First-principles data

| Formula | Space group | System | Theory | Remark | Result | expt. |
|---|---|---|---|---|---|---|
| monoclinic CrIn₂N₃ | C2/m | - | hybrid DFT (HSE06) | - | magnetic moment per atom 0.0 Bohr magnetons per atom | - |
| hexagonal CaNaAt₃ | P6₃/mmc | - | r2SCAN+D3(BJ)-ATM | - | hole effective mass (harmonic mean over directions) 0.834 m₀ | - |
| cubic Al₄YSr | F4̄3m | under biaxial strain of +1% in the (110) plane, other dimensions fixed | DFT (r2SCAN) | - | mean nearest-neighbour distance 3.008 Å; shortest bond length from Al to its first coordination sphere 2.829 Å; maximum first-shell bond length around aluminum 2.887 Å | - |
| trigonal Ga₃Hg₃S₃Te₂Se | P31m | - | r2SCAN+D3(BJ) | - | density of states N(E) averaged over approximately E_F ± 0.4 eV 0.210 states/eV per atom | - |
| tetragonal Ga₃AlCa | I4̄m2 | - | DFT (r2SCAN) | - | ρ_0λ along c 40.42 10⁻¹⁶ Ω m² | - |
| monoclinic Si₂GeO₆ | Cm | - | DFT (r2SCAN) | - | volume 9 Å³/atom | - |
| AgTlGeH6 | P312 | - | hybrid DFT (HSE06) | - | formation enthalpy 0.4 eV/atom | - |
| tetragonal Zn₂HgCdSe₄ | I4̄ | - | hybrid DFT (HSE06) | - | volume 26 Å³/atom | - |
| FeRu3Ga12 | Amm2 | +1.2% biaxial strain in the (001) plane | hybrid DFT (HSE06) | - | volume 17 Å³/atom | - |
| cubic Fe₃Si (triiron silicide) | Fm3̄m | uniaxially strained by -0.8% along [001] | hybrid DFT (HSE06) | - | computed energy band gap 0.0 eV | unstrained Fe3Si (Fm-3m): band gap = 0 eV (metallic, no gap) |
| cubic Na₂KSb | Fm3̄m | (001) in-plane biaxial strain of +1.6% | HSE06@PBE | - | computed energy band gap 1.3 eV | unstrained Na2KSb (Fm-3m): band gap = 1.0 eV |
| monoclinic Pb₂SiS₄ (lead thiosilicate) | P2₁/m | - | vdW-DF2 | - | volume 28 Å³/atom | Pb2SiS4 (P21/c): volume = 24.43 Å³/atom (diffraction) |
| A15 trivanadium silicide | - | uniaxially strained by -1% along [110] | DFT (PBEsol) | without LO-TO splitting | highest Γ-point phonon frequency 363 cm⁻¹ | - |
| In2S3 | Pbcn | - | hybrid DFT (HSE06) | without LO-TO splitting | highest Γ-point phonon frequency 362 cm⁻¹ | In2S3 (beta, I41/amd): highest zone-centre phonon = 368 cm⁻¹ (300 K, Raman) |
| monoclinic SnHf₃S₈ | P2 | - | hybrid DFT (HSE06) | - | volume 22 Å³/atom | - |
| tetragonal Ag₂PtHf | I4/mmm | - | LAK | - | formation enthalpy -0.3 eV/atom | - |
| tetragonal ZnMg₂O₃ | I4/mmm | at 4 GPa | HSE03 | - | computed energy band gap 4.2 eV | - |
| rhombohedral ZnPb₃Se₃Te | R3m | - | DFT (PBEsol) | - | formation enthalpy -0.4 eV/atom | - |
| hexagonal ScCaCsF₆ | P6̄ | - | PET-MAD-S 1.6 (machine-learned potential) | - | formation enthalpy -3.9 eV/atom | - |
| cubic Li₆PO₅Cl | F4̄3m | - | DFT (r2SCAN) | - | cell length a 8.207 Å; density 2.260 g cm⁻³; mean nearest-neighbour distance 1.848 Å | a = 8.223 Å (X-ray diffraction) |
| VPd2Cu | P4/mmm | - | hybrid DFT (HSE06) | - | volume 14 Å³/atom | - |
| tetragonal La₂AsO₂ | I4/mmm | same cell size and shape as Y₂AsO₂ | SCAN+rVV10 | - | density of states N(E) averaged over approximately E_F ± 0.2 eV 0.215 states/eV per atom | - |
| trigonal Ag₅ZrO₃ | P31m | - | DFT (PBEsol) | - | lowest optical-branch frequency at the BZ center (negative for an imaginary mode) 54.03 cm⁻¹ | - |
| monoclinic ordered Sn₀.₂Si₀.₈ | C2/m | same cell size and shape as GeSi₄ | DFT (r2SCAN) | - | mean nearest-neighbour distance 2.322 Å; average distance from the Sn site to its 4 nearest neighbors 2.500 Å | - |
| Sc2Ru3Ga | Cmmm | - | HSE12s | - | density of states N(E) averaged over approximately E_F ± 0.2 eV 0.503 states/eV per atom | - |
| GeSi5C6 | P3m1 | on the lattice of SnSi5C6 | GW (G0W0@r2SCAN) | - | computed min. direct gap 4.181 eV | - |
| orthorhombic WMo₂H₃ | Cmcm | - | hybrid DFT (HSE06) | - | volume 9 Å³/atom | - |
| triclinic CdAuCuGeS₃Te | P1 | - | hybrid DFT (HSE06) | doubtful: two programs disagree under PBEsol | computed energy band gap 1.0 eV | - |
| NdOs2Al2B | P4/mmm | - | rev-vdW-DF2+U | - | density of states N(E) averaged over approximately E_F ± 0.2 eV 0.897 states/eV per atom; spin polarization near the Fermi level 54.75 %; maximum local spin moment 3.403 μ_B | - |
| tetragonal Al₂MgGeN₄ | I4̄2m | - | DFT (r2SCAN) | without LO-TO splitting | highest Γ-point phonon frequency 736 cm⁻¹ | - |
| monoclinic HgZn₂AsI₃ | Pm | (010) in-plane biaxial strain of +2.4% | PET-OMAD-S (machine-learned potential) | - | lowest optical-branch frequency at the BZ center (negative for an imaginary mode) 23.87 cm⁻¹ | - |
| trigonal CTiV | P3̄m1 | superlattice, 2/2 stacking | DFT-LDA | - | density of states N(E) averaged over approximately E_F ± 0.4 eV 0.837 states/eV per atom | - |